First-principles data

formula  symmetry  case  measured  method  calculated band gap [eV]
PbMgSn3Se2Te3  Amm2  +1% equibiaxial strain in (001)  -  vdW-DF2  0.4
Ga8Se5S3  P3m1  +1% equibiaxial strain in (0001)  -  GLLB-SC  1.8
Hf3TiRh4Ge4  Pm  -  -  DFT-r2SCAN  0.0
Ta2NbSbO10  Pm  -  -  MS2  2.3
Fe5Al3  Cmmm  -  -  PBEsol+SOC  0.0
ZrS3  P21/m  +6.75% shear strain between [001] and [010]  unstrained ZrS3 (monoclinic, P21/m): optical gap = 2.17 eV (single crystal, optical transmission)  DD-RSH-CAM  2.1
B11 TiAg  P4/nmm  -  -  DFT-HSE06  0.0
C6H4BClF3AsO2  C2/c  -  -  N12-SX  3.8
rock-salt ZrN  Fm-3m  -  band gap = 0 eV (a metal, no gap)  MS2  0.0
Bi4S3Te3  Cm  +3% biaxial strain in the (0001) plane  unstrained Bi2Te1.5S1.5 (alloy, R-3m): band gap = 0.2 eV (ARPES at 10-80 K)  HSE03  0.5
TaNbS4  P-3m1  +2% equibiaxial strain in (0001)  -  HSE12s  0.0
HfZr3SiC2  Cmcm  -  -  HSE03  0.0
YGeTaO6  P312  -2% equibiaxial strain in (0001)  -  DFT-HSE06  5.4
NaInHfF6  P312  -  -  DFT-r2SCAN  4.5
WMn2Ge  P4/mmm  +2.25% biaxial strain parallel to (001), zero out-of-plane strain  -  WC  0.0
C4O2Se4  P21/c  +0.75% equibiaxial strain in (010)  -  HSE06+D3  3.5
Si3C2Sn  P3m1  at 12 GPa  -  DFT-HSE06  0.0
ZrTiPd2Si2  R3m  -  -  LDA (VWN)  0.8
CuPS3  P42/mnm  -  band gap = 2.2 eV (298 K, UV-vis diffuse reflectance)  DFT-PBEsol  1.2
gallium niobate  C2/m  -  -  DFT-HSE06  5.2
Na2MnSnSe4  I-4  -  -  DFT-HSE06  2.2
Hf5C4O  R-3m  -  -  HISS  0.0
Zr6RuSi2  P-62m  -  -  DFT-HSE06  0.0
In4Al2PAs5  P3m1  -  -  HSEsol  1.0